DFT results

ZrAuAl (F-43m) by HSE12 -> calculated band gap 1.02 eV
CaAl₄ (I4/mmm, no. 139) by HSE06 -> calculated band gap 0.00 eV
AlBAs₂ (P-4m2, no. 115), +1.5% equibiaxial strain in (001), other strain components zero by HSE06 -> calculated band gap 1.22 eV
Sb3AlN3P (P3m1) by LDA (remark: doubtful: the gap is so narrow that the bands may be crossed or inverted) -> calculated band gap 0.13 eV
Cd₂ZnSeSTe (C2, no. 5) by B1WC -> calculated band gap 1.32 eV
YPt₃P (P4mm, no. 99), (001) in-plane biaxial strain of -2% by HSEsol -> calculated band gap 0.00 eV
Si₃GeSn₂ (I-4m2, no. 119), (001) in-plane biaxial strain of +2% by HLE17 -> calculated band gap 0.18 eV
Ti₄CN₂ (I4/mmm, no. 139) by r²SCAN+SOC -> calculated band gap 0.00 eV
InAl₃Ga₂N₆ (Cm, no. 8), (001) in-plane biaxial strain of -1.5% by HSE06 -> calculated band gap 3.84 eV
CuHg₂BS₄ (I-4, no. 82) by HSEsol -> calculated band gap 1.37 eV
BaMgS₂ (Cmcm, no. 63) by PBEsol -> calculated band gap 2.12 eV
PtO2 (Pa-3) by HISS -> calculated band gap 2.46 eV; vs experiment: PtO2 (P-3m1): band gap 1.3 eV (film, optical)
9R-zinc monosulfide (R3m, no. 160) by LDA -> calculated band gap 2.10 eV; vs experiment: ZnS (zincblende, F-43m): band gap 3.66 eV (300 K)
Au₂ZnSiSe₄ (I-4, no. 82) by evGW0@r²SCAN -> calculated band gap 0.72 eV
Te₂O₃F₂ (P-1, no. 2), (001) in-plane biaxial strain of -1% by RS-DDH -> calculated band gap 5.38 eV
Sr₂Pt₂Al (Immm, no. 71) by HSE06 -> calculated band gap 0.00 eV
K2InBiI5Br (P1) by r2SCAN -> calculated band gap 1.57 eV
TiAu3In2 (P4/mmm) by HSE12s -> calculated band gap 0.00 eV
MnAgZnIn (P4mm, no. 99), -1.5% uniaxial deformation along [110] by HSE06 (remark: doubtful: it relaxed to a cell whose proportions differ from the given one's by over 8%) -> calculated band gap 0.00 eV
In₅N₄P (R3m, no. 160) by HSE06 -> calculated band gap 0.00 eV
RbIn2TlSe4 (P-6m2), +1% biaxial strain in the (10-10) plane by DSH+SOC -> calculated band gap 1.35 eV
PtAu (R-3m, no. 166), in the PtPd lattice by HSE03 -> calculated band gap 0.00 eV; vs experiment: unstrained Au0.5Pt0.5 (alloy): band gap 0 eV (metallic, no gap)
ZnPbP₂ (I-42d, no. 122) by B1WC -> calculated band gap 0.53 eV
NbMo₂Ru (Ama2, no. 40) by PBEsol -> calculated band gap 0.00 eV